DFT results

Mg6S5Se (P-3m1) was studied in DFT-HSE06, where its formation enthalpy equals -1.6 eV per atom.

Within DFT-PBEsol, NaAgBe2Sb2 (C2/m) is found to have a cell parameter a of 7.173 Å, a b-axis lattice constant of 4.144 Å, a cell length c of 8.131 Å, a ρ_calc of 5.392 g/cc, a mean nearest-neighbor separation of 2.646 Å and a mean Ag–neighbor distance (6 nearest neighbors) of 2.661 Å.

Within DFT-PBEsol, Al3P2As (P3m1) is found to have a directional harmonic mean hole mass ⟨1/mh*⟩⁻¹ of 0.307 m0, a shear modulus (VRH average) of 43.82 GPa, an aggregate Young's modulus Y (VRH) of 111.5 GPa, an elastic stiffness constant C11 of 148.8 GPa and an elastic stiffness constant C12 of 52.90 GPa.

Within SCAN0, CsNaLiTaS4 (I-4) (under 4 GPa pressure) is found to have a computed Eg (direct) of 4.606 eV.

ZnCd5S4Te2 (P1) was studied in DFT-PBEsol, where its shear modulus (VRH average) equals 17.82 GPa, its aggregate Young's modulus Y (VRH) equals 48.25 GPa, its highest zone-center phonon frequency of the computed cell equals 289.1 1/cm, its E_mix (ref. Zn3S2Te and Cd3S2Te, both Imm2) equals 6.741 meV per atom, its Poisson's ratio (Voigt–Reuss–Hill average) equals 0.354 and its polycrystalline P-wave velocity equals 3.858 km s⁻¹.

Sn3Te2I2 (C2/m) was studied in DFT (LDA), where its formation enthalpy equals -0.5 eV per atom.

HfPtAu2 (P4/mmm) was studied in BEEF-vdW, where its density of states N(E) averaged over approximately EF ± 0.2 eV equals 1.017 states/eV per atom and its mean magnitude of the group velocity on the Fermi surface equals 3.125 10⁵ m/s.

MgLa2 (Cmcm) was studied in DFT-r2SCAN, where its distance from lanthanum to the furthest atom in its first coordination sphere equals 4.190 Å.

Within DFT-PBEsol, LiScSe2 (R-3m) is found to have an atomic volume of 20 Å³/atom.

Within DFT-PBEsol, CdHgZn2Te3Se (Cm) (remark: doubtful: the gap is so narrow that the bands may be inverted) is found to have an electron effective mass of 0.03 m0.

W4Al3 (I4/mmm) was studied in DFT-r2SCAN, where its ρ_calc equals 12.59 g/cc, its mean nearest-neighbor separation equals 2.706 Å, its cell parameter a equals 3.266 Å, its cell length c equals 20.19 Å and its mean distance between the tungsten site and the 9 closest atoms equals 2.730 Å.

Within DFT (LDA), Ba3SSe2 (P-3m1) is found to have a computed band gap of 1.8 eV.

NaLiAg2HfS4 (P-42m) ((001)-plane biaxial strain: +2%, cell clamped out of plane) was studied in DFT-PBEsol, where its static dielectric constant κ equals 7.

Within PET-MAD-S 1.6 (machine-learned potential), CsRbCaBr4 (I4mm) is found to have a lowest optical phonon frequency at Γ (imaginary shown as negative) of 14.27 1/cm.

LaZrCu2Sb2 (P-3m1) (on the lattice of LaZrPd2Sb2) was studied in DFT-HSE06, where its density of states N(E) averaged over approximately EF ± 0.2 eV equals 0.365 states/eV per atom.

AlTiSiN (P63mc) was studied in DFT-r2SCAN, where its atomic volume equals 12 Å³/atom.

Within LDA (VWN), Ta7Pt (I4/mmm) (uniaxial strain ε = -1% along [100]) is found to have a density of states N(E) averaged over approximately EF ± 0.2 eV of 0.700 states/eV per atom.

Within MACE-MPA-0 (machine-learned potential), Hf3TiN4 (Pmmm) is found to have an atomic volume of 11 Å³/atom.

Hf2LiIn (P4/mmm) was studied in DFT-r2SCAN, where its ρ_calc equals 10.11 g/cc, its mean nearest-neighbor separation equals 2.901 Å, its cell parameter a equals 3.367 Å, its cell length c equals 6.936 Å and its mean distance between the lithium site and the 12 closest atoms equals 3.025 Å.

Within HSE03, NbMoB2 (Amm2) is found to have a density of states N(E) averaged over approximately EF ± 0.2 eV of 0.339 states/eV per atom and a mean magnitude of the group velocity on the Fermi surface of 6.380 10⁵ m/s.

Measurements on CaZrO3 (Pm-3m) find a volume of 12.99 Å³/atom (diffraction). calcium zirconate (CaZrO3) (R3c) was studied in DFT (LDA), where its atomic volume equals 13 Å³/atom.

Within DFT-HSE06, Pb2SnGeP4 (I-4) is found to have an atomic volume of 26 Å³/atom.

Within DFT-r2SCAN, Zr3W (Immm) is found to have an atomic volume of 21 Å³/atom.

Experiment gives Ag2CO3 (P21/m) an optical gap of 2.36 eV (from a Tauc plot for an indirect gap, at an unstated temperature, by diffuse reflectance, on a powder). silver carbonate (Ag2CO3) (P21/m) (under 4 GPa pressure) was studied in DFT-r2SCAN, where its computed band gap equals 0.9 eV.

1T-Li2NiO2 was studied in DFT-HSE06, where its formation enthalpy equals -1.7 eV per atom.

Within DFT (LDA), β-indium monoselenide (P63/mmc) (uniaxial strain ε = +2% along [1-100]) is found to have an atomic volume of 28 Å³/atom.

BeHg4S5 (I-4) was studied in DFT-PBEsol (remark: without LO-TO splitting), where its highest phonon wavenumber at q = 0 (without LO–TO splitting) equals 498 1/cm.

KLi2Sb (R-3m) was studied in DFT-PBEsol (remark: without LO-TO splitting), where its highest phonon wavenumber at q = 0 (without LO–TO splitting) equals 383 1/cm.

Within DFT-PBEsol, MgZr3 (Pmmn) is found to have a bulk resistivity at room temperature of 91 μΩ cm.

HfAuZn2 (F-43m) was studied in HSE12, where its atomic volume equals 17 Å³/atom.

Within DFT-PBEsol, LiTiPdGa (F-43m) (remark: without LO-TO splitting) is found to have a highest phonon wavenumber at q = 0 (without LO–TO splitting) of 426 1/cm.

Within LAK, SrGaAlS4 (P4/nbm) (remark: doubtful: it includes the strain energy of another functional's geometry) is found to have a formation enthalpy of -1.6 eV per atom.